Calculated properties

CH2CHCHCO on Al/Ru-terminated RuAl(110)
functional: RPBE//rev-vdW-DF2
remark: the same calculation in rev-vdW-DF2 missed its lab check on binding energies
Gibbs free energy change on adsorption (harmonic) at 200 °C and 10 Pa: 0.15 eV
Gibbs free energy change on adsorption (harmonic) at 300 °C and 10 Pa: 0.46 eV
Gibbs free energy change on adsorption (harmonic) at 400 °C and 10 Pa: 0.77 eV

W substituting for Hf near the interface of amorphous HfO2 on single-layer WSe2, d = 3.4 Å from interface 1 into a-HfO2, local coordination 6 × O
functional: HSE06+D3(BJ)
remark: one site in one model; this method missed its lab check
one third of the trace of the 183W hyperfine tensor A, atom with the most spin, charge state +1: 29.6 MHz

gaseous AlC5H15N2 in the saturated vapor over solid Al2(NMe2)4(Me)2, molecular crystal, space group P21/c, 4 formula units per primitive cell, hypothetical packing copied from the Ga analogue, an ordered model of a disordered crystal
functional: PBE0-D4//rev-vdW-DF2
remark: the same calculation in rev-vdW-DF2 missed its lab check on differences between like compounds; melting and decomposition are ignored; this method overstates metal-organics' vapor pressures, on average over tenfold
amount fraction at the temperature at which the equilibrium vapour pressure is 1 Torr: 6.7e-11

(-111)-oriented monoclinic ZrO2 after surface hydroxylation (4.5 × 10¹⁴ OH/cm² in bridging sites), surface O atom (bonded to 3 Zr, and to Zr of the adsorbate; 0.8 Å below the adsorbate-free surface's top heavy atom) beside intact adsorbed ZrCp(NMe2)3, surface concentration Γ = 0.75 nm⁻²
functional: r2SCAN ΔSCF on r2SCAN+rVV10 geometries
remark: its lab check passed, but had no case like this; partly dissociated, with a bond stretched by over 18%; a bond of the surface opens
binding energy Eb of the oxygen 1s level with respect to the vacuum level of the surface without adsorbates (calibrated to one measured line): 534.38 eV
O 1s chemical shift referenced to the substrate's own O 1s line: -0.28 eV
initial-state O 1s chemical shift referenced to the substrate signal: -0.12 eV
O 1s XPS shift due to final-state effects, measured from the substrate's own peak: -0.16 eV

reaction Ru(EtCp)2* → Ru(cyclo[C(CH2CH3)CCHCHCH])(EtCp)* + H* on Ru(10-15) precovered with 5.9 CO per nm², cell cross-section 1.69 nm^2
functional: harmonic transition-state theory on r2SCAN+rVV10//rev-vdW-DF2
remark: the same calculation in rev-vdW-DF2 missed its lab check on clean surfaces' barriers; an adsorbate's ring lies on the surface, and has nearly left its metal; the barrier may be too low, as DFT didn't follow the whole path; may be too fast, as any rise to the separated fragments isn't counted
log10 k_fwd (s⁻¹) at 200 °C: 11.6
log10 k_fwd (s⁻¹) at 300 °C: 11.9
log10 k_fwd (s⁻¹) at 400 °C: 12.0

amorphous oxide with a metal composition of In:Ga:Zn = 1:3:6, O atom (bonded to 1 Ga and 2 Zn; 3.88 Å from the defect) at interstitial H (charge -1; as H on metal; nearest metals Zn at 1.6 Å, Zn at 1.8 Å, Ga at 2.5 Å, Zn at 3.1 Å and In at 3.2 Å)
functional: r2SCAN
remark: not checked against measurements; a learned potential made the glass; usually not the lowest form at this charge; without the cell's charged background, about 0.2 eV higher per unit of positive charge; with the core hole its sign may differ
initial-state O 1s core-level binding energy shift relative to the O average in the defect-free film: -0.48 eV
initial-state contribution to the O 1s binding energy shift, referenced to the same atom with no defect present: 0.07 eV

gaseous GeMe2(vinyl), name: dimethyl(vinyl)germanium
functional: binary-encounter-Bethe (BEB) theory on Hartree-Fock orbitals with an ωB97M-V threshold
remark: this method missed its lab check
maximum of the total ionization cross section σ_ion(E) for electron collisions: 14.5 Å²

OH-terminated α-Al2O3(0001) with 15.3 bridging OH nm⁻², band of the bend of OH bonded to two Al (mixed with the Mo-F stretch of F bonded to Mo; the 4th highest in wavenumber of 4 such; one mode per cell) at the reacting site after the step O-H* + MoF6 → O-MoF5* + HF, supercell cross-section 1.4 nm²
functional: rev-vdW-DF2
remark: not checked against measurements; the product may have lower forms; less sure, as it couples to atoms that were held
surface-normal component of the infrared intensity per cell: 2.8 km/mol

amorphous In-Ga-Zn oxide (In:Ga:Zn = 2:1:3), Zn atom (bonded to 4 O; to 5 O without the defect; 3.26 Å from the defect) at interstitial H (charge -1; as H on metal; nearest metals Zn at 1.7 Å, In at 1.8 Å, Zn at 2.7 Å, Zn at 2.8 Å and Zn at 3.0 Å)
functional: r2SCAN
remark: such values missed their lab check; a learned potential made the glass; usually not the lowest form at this charge; includes a lasting rearrangement of the glass; the sign means little, as η is near 1
zinc-67 quadrupolar coupling C_Q: 27.1 MHz
quadrupole asymmetry parameter η: 0.95

a-InGaO (In:Ga = 2:1), O atom (bonded to 2 In and 1 Ga; 3.39 Å from the defect) at interstitial H (charge -1; as a hydroxyl; nearest metals Ga at 2.4 Å, In at 2.6 Å, Ga at 2.8 Å, In at 3.0 Å and In at 3.1 Å)
functional: HSE06 on r2SCAN geometries
remark: such values missed their lab check; a learned potential made the glass; metals trap two of the electrons, and in HSE06 such forms are almost never as stable as charge +1
¹⁷O quadrupolar coupling constant C_Q: 6.06 MHz

a single Ag adatom on monolayer 1T-PtS2
functional: rev-vdW-DF2
remark: the same calculation in r2SCAN+rVV10 missed its lab check on barriers
adatom migration barrier for hopping in the most favorable direction: 0.170 eV

(11-20) slab in vacuum with 10 cation layers cleaved from bulk wurtzite ZnO (space group P6_3mc), 1 O removed per 29 Å² of each surface, with 2 Cl added in place of each
functional: r2SCAN+rVV10
remark: not checked against measurements; rough
singlet-to-triplet excitation energy: 2.9 eV

Ti_Ga-substituted α-Ga2O3 (R-3c) at an Ti fraction of 1.56% on the Ga site, 6.5×10²⁰ cm⁻³, periodic array of neutral dopants, at the undoped r2SCAN lattice, site symmetry 1
functional: r2SCAN
remark: not checked against measurements; another form is close in energy, and other methods may prefer it
average bond length around Ti: 2.043 Å
shortest Ti nearest-neighbor distance: 1.935 Å
largest distance from Ti to a nearest neighbor: 2.109 Å
shift of Ti away from its nominal lattice site: 0.04 Å
net magnetic moment per dopant: 1 Bohr magnetons
average nearest-neighbor distance of the replaced atom in the undoped crystal: 1.999 Å

tungsten monocarbide (P-6m2), Ar in an interstitial position, Ar kicks one C atom off its site and occupies it, Ar pressure of 1 bar, assuming no compound formation
functional: r2SCAN
remark: not checked against measurements; the small cell strains the interstitial, raising its energy
log₁₀ ceq (dissolved Ar atoms per host atom, T = 100 °C): -231.3
log₁₀ ceq (dissolved Ar atoms per host atom, T = 400 °C): -131.2
log₁₀ ceq (dissolved Ar atoms per host atom, T = 800 °C): -84.7

polar orthorhombic (Pca21) Hf0.5Zr0.5O2 with Ba on 3.12% of the cation sites and compensating vacancies on 1.56% of the O sites, (111) film at 0% biaxial strain, one quasi-random Zr16Hf15BaO63 cell, lowest unconstrained path found for polarization reversal in 32 formula units
functional: r2SCAN+rVV10
V‡ per cation site: 34.17 Å3
theoretical energy gap (at the transition state): 4.31 eV

rhodium aluminide (Pm-3m), Ni diffusion via vacancies, substitutional on the Rh site, paired with V_Rh
functional: PBEsol on r2SCAN geometries
remark: the same calculation in r2SCAN missed its lab check; an upper bound
activation energy of diffusion at a fixed vacancy concentration: 3.39 eV

4H-carborundum (P63mc), N–S defect pair (N(C)–S(C)), 4H polytype, charge 0, spin 1/2, on the hexagonal site of C and the quasi-cubic site of C, about Cs symmetry, nucleus: Si with 4 C at 1.88 to 1.90 Å, 2.75 Å from the atom with the most spin
functional: HSE06
remark: probably depends on the cell's size; rough, as it's sensitive to the k-mesh; the isotropic part lacks core polarization
eigenvalue of A(²⁹Si) closest to zero: -23.9 MHz
median-magnitude eigenvalue of A(²⁹Si): -24.0 MHz
silicon-29 hyperfine interaction along the principal axis of strongest coupling: -29.4 MHz

wurtzite aluminium nitride, O–O defect pair (O(N)–O(N)), charge +1, spin 1/2, about Cs symmetry, nucleus: Al with 4 N at 1.88 to 1.90 Å, 5.3 Å from the atom with the most spin
functional: PBEsol on HSE06 geometries
remark: this charge is never the stable one; the isotropic part lacks core polarization
isotropic hyperfine parameter a for ²⁷Al: 48.0 MHz
axial part b of the aluminum-27 hyperfine interaction (A∥ = A_iso + 2b): 1.86 MHz

reaction Ni(tmeda)Cl2* → Ni(CH3N(CH3)CH2CHN(CH3)CH3)Cl2* + H* on Al/Ni-terminated NiAl(110) precovered with 21.9 Ni per nm², 1.64 nm² cell, tmeda: tetramethylethylenediamine
functional: rev-vdW-DF2
remark: the barrier may be too low, as DFT didn't follow the whole path
length of the breaking C-H bond in the transition state: 1.58 Å
magnitude of the TS imaginary frequency with the slab atoms held fixed: 839 cm-1
q_Bader(ads) at the TS: -0.28 e
zero-point energy contribution to the forward activation barrier: -0.21 eV

gaseous TaHCl2, name: dichlorohydridotantalum
functional: binary-encounter-Bethe (BEB) theory on G0W0 levels//ωB97X-D3(BJ)
remark: not checked against measurements
total electron-impact ionization cross section Q_ion(8 eV): 0.00620 Å²
total electron-impact ionization cross section Q_ion(10 eV): 0.355 Å²
total electron-impact ionization cross section Q_ion(12 eV): 0.789 Å²
total electron-impact ionization cross section Q_ion(15 eV): 2.58 Å²
total electron-impact ionization cross section Q_ion(20 eV): 5.80 Å²
total electron-impact ionization cross section Q_ion(30 eV): 9.61 Å²

5-atom In cluster on β-Si3N4(10-10) with 4.5 NH2 and 4.5 NH per nm², not reacted with the substrate
functional: rev-vdW-DF2
remark: the same calculation in r2SCAN+rVV10 missed its lab check; the flat form isn't level
E(heaped or upright) − E(flat-lying): -0.29 eV

LiIr3 (Imm2)
functional: PBEsol
a: 2.6658 Å
b-axis length: 8.6675 Å
lattice parameter c: 4.6538 Å
lab value: a = 2.673, b = 8.695, c = 4.67 Å (diffraction, on the paper's own axes)

the aqueous reaction H2O + Si(OH)3(SiH2SiH3) → Si(OH)4 + Si2H6, undissociated molecules at 1 mol/L in pure water, no explicit solvent
functional: ωB97M-V/SMD//B3LYP-D4
remark: checked against only a few measurements
reaction Gibbs energy ΔrG at 25 °C: -126.5 kJ/mol
change in electronic energy on reaction: -108.6 kJ/mol

bilayer of GaSe-type GaInTe2 (Te-In-Ga-Te from the bottom) on GaSe-type GaInTe2 (Te-Ga-In-Te from the bottom) sliding from AbbA BccB to AbbA CaaC stacking, bottom-up stacking notation, uppercase anions
functional: LDA
remark: not checked against measurements
shear domain wall energy γDW from the Frenkel-Kontorova model: 0.739 eV/nm
energy per unit length of a tensile strain soliton (FK model): 1.205 eV/nm
tensile domain wall width (Frenkel-Kontorova model): 5.51 nm